Simulation summary

Compound	Symmetry	System	Functional	Remark	Result	lab value
Li2MgSiSe4	Pmn21	-	HSE06	-	theoretical bandgap energy 3.53 eV	-
Rb2Au17	R-3m	-	r²SCAN	-	V/N 20.3 Å³/atom	-
Sc-Ni-Al compound ScNi4Al	Cmmm	-	r²SCAN	-	formation enthalpy -0.47 eV atom⁻¹	-
HgZn3O4	Pmn21	-	r²SCAN	-	r2SCAN high-frequency relative permittivity 9.01	-
BaNi2Ge2	I4/mmm	-	r²SCAN	-	ρ 6.54 g cm⁻³; energy relative to competing phases 32 meV per atom; cohesive energy (E_coh) 4.31 eV atom⁻¹; total DOS at the Fermi energy 0.52 per eV per atom	-
Ni7Ge4	Imm2	-	r²SCAN	-	V/N 12.0 Å³/atom	-
Hf-Ta-Mn compound Hf2TaMn3	P4/mmm	ISPIN = 1	r²SCAN	-	V/N 15.0 Å³/atom	-
Cs8FeAu8I16Br7	P1	-	r2SCAN+rVV10	-	formation enthalpy -0.84 eV atom⁻¹	-
yttrium zirconium nitride Y3Zr2N4	P-3m1	(01-14) facet	r²SCAN	-	E_vac − E_F 2.26 eV	-
Tb-Al compound Tb3Al	Pm-3m	-	r²SCAN	4f levels left out	theoretical bandgap energy 0.00 eV	-
gallium nitride	-	-	HSE06	-	theoretical min. direct gap 3.21 eV; theoretical band gap with SOC 3.20 eV; ρ 6.11 g cm⁻³; energy relative to competing phases -554 meV per atom	band gap 3.4 eV (wurtzite, optical), band gap 3.3 eV (298 K), density 6.1 g/cm³ (hexagonal, 293 K)
BiGaO3	Pcca	(010) surface	r²SCAN	-	IP 4.88 eV	-
Ba3W2O9	R-3c	Y on Ba's site	the study of a defect in HSE06 (with r2SCAN's lattice and size correction)	-	HSE06 donor ionization energy 1.19 eV; HSE06 defect acceptor level above the VBM 3.89 eV; depth of the deepest CTL from the closest band edge (HSE06 hybrid functional) 1.19 eV	-
LaAl4	I4/mmm	(112) surface	r²SCAN	-	γ_surf 0.77 J/m2	-
V3TcB4	Imm2	-	r²SCAN	-	B_0 303 GPa	-
HoTaO4	C2/c	-	HSE06	4f levels left out	theoretical min. direct gap 5.91 eV	-
kyanite (Al2SiO5)	P-1	interstitial P	the study of a defect (r2SCAN, against HSE06's band edges)	-	defect formation energy at mid-gap under the most favorable growth conditions 7.70 eV; energy to form the interstitial from its elemental reservoir at a mid-gap Fermi level 7.70 eV	-
Cd8GeSi8Sb14O	C2	ISPIN = 1	HSEsol	-	ρ 5.32 g cm⁻³	-
Ba-Pt-Au compound BaPtAu	P-6m2	-	r²SCAN	-	theoretical bandgap energy 0.00 eV	-
tin iridium sulfide SnIrS	P21/c	(001) facet	r²SCAN	-	γ_surf 1.11 J/m2	-
Nb-W compound NbW8	R-3	(10-11) facet	r²SCAN	-	γ_surf 3.81 J/m2	-
uranium tungsten carbide UWC2	Pnma	-	r²SCAN	-	formation enthalpy -0.38 eV atom⁻¹	-
RbAgS3	C2/c	(130) surface	r²SCAN	-	γ_surf 0.19 J/m2	-
silver cadmium indium sulfide AgCd2InS4	Cm	-	r²SCAN	-	ρ 4.78 g cm⁻³; energy relative to competing phases 24 meV per atom; cohesive energy (E_coh) 3.06 eV atom⁻¹	-
Ag-In compound Ag3In2	P-3m1	(11-20) facet	r²SCAN	-	γ_surf 0.78 J/m2	-
silver lead selenide Ag2PbSe2	P-3m1	-	HSE06	-	theoretical min. direct gap 1.08 eV; theoretical band gap with SOC 0.74 eV	-
Zr3ON	R-3	-	r²SCAN	-	formation enthalpy -1.95 eV atom⁻¹	-
Np-Pd-Al compound NpPd5Al2	I4/mmm	-	r²SCAN	-	formation enthalpy -0.86 eV atom⁻¹	-
Mg7Zn16BeS24	Pm	-	r2SCANh	-	net magnetic moment μ 0.00 μB per atom	-
Cd2ZnTe2Se	Cmc21	-	DD-RSH-CAM with spin-orbit coupling	-	theoretical DD-RSH-CAM minimum direct gap minus fundamental gap 0.00 eV	-
Gd5Ni2Bi	I4/mcm	(001) surface	r²SCAN	-	E_vac − E_F 3.67 eV	-
Ni-Au-Al compound Ni4AuAl3	P4/mmm	(112) facet	r²SCAN	on (112), next to Ni	energy barrier for H2 dissociation from the molecularly adsorbed state (r²SCAN) 0.08 eV; transition-state (TS) energy for H2 splitting at the r2SCAN level -0.21 eV	-